First-principles data

VMoC2 (space group P6_3/mmc); r²SCAN; total magnetic moment per atom 0.00 Bohr magnetons per atom
CoBO3 (space group R-3c), temperature: 300; r²SCAN; κ_L along the highest-κ direction at room temperature (r2SCAN, BTE) 70.53 W/(m·K); isotropic average of the lattice thermal conductivity tensor at room temperature without isotopic disorder (phonon Boltzmann equation, r2SCAN meta-GGA) 69.12 W/(m·K); τ_4ph⁻¹/τ_tot⁻¹ for heat-carrying modes (r2SCAN-BTE, T = 300 K) 2.2 %; phonon mean free path at 50% cumulative lattice thermal conductivity at room temperature (BTE, r2SCAN) 127.6 nm; r2SCAN phonon thermal conductivity in the a direction at room temperature from Boltzmann transport theory 70.53 W/(m·K); κ_L along b at room temperature (r2SCAN, phonon BTE) 70.53 W/(m·K)
MgTaVPt3Ge3 (space group Cm); r²SCAN; formation energy from the elements -0.62 eV per atom
LaMgSb2 (space group Pbcm); optB86b-vdW; total magnetic moment per atom 0.00 Bohr magnetons per atom
LiGe (space group P4/mmm); r²SCAN; average volume per atom 15.5 A^3/atom [experiment: LiGe (I41/a): volume 17.23 Å³/atom (293 K, diffraction)]
TlSe-type InGaTe2; r²SCAN; formation energy from the elements -0.36 eV per atom
MgZn2BeS4 (space group I-42m); r2SCANh; formation energy from the elements -1.22 eV per atom
Mn3GaO6 (space group Ia-3); Meep, on r2SCAN with the gap of HSE06; extinction ratio of the wire-grid polarizer at 193 nm 36.4 dB; transmittance of the wire-grid polarizer at 193 nm 24 %
LiBa2Zr(PO4)3 (space group P6_3); r²SCAN; incompressibility 48 GPa
K2Na2HgSb2 (space group P42/mbc); r²SCAN; total magnetic moment per atom 0.00 Bohr magnetons per atom
AgBiO2(120) (space group Pca2_1); r2SCAN+rVV10; surface energy γ 0.76 J m⁻²
MgSi(BO3)2 (space group R-3), temperature: 300; Boltzmann equation in r2SCAN; average κ_L at room temperature (BTE, r2SCAN) 25.48 W/(m·K); smallest principal value of the lattice thermal conductivity tensor at room temperature calculated with the r²SCAN functional 16.7 W/(m·K); ratio of maximum to minimum directional lattice thermal conductivity at room temperature from the Boltzmann transport equation with the r2SCAN functional 1.79; mean ratio of phonon line width to phonon frequency at room temperature (DFT-BTE, r2SCAN) 0.69 %; coherence fraction κ_C/(κ_P + κ_C) at room temperature from r2SCAN BTE calculations 1.28 %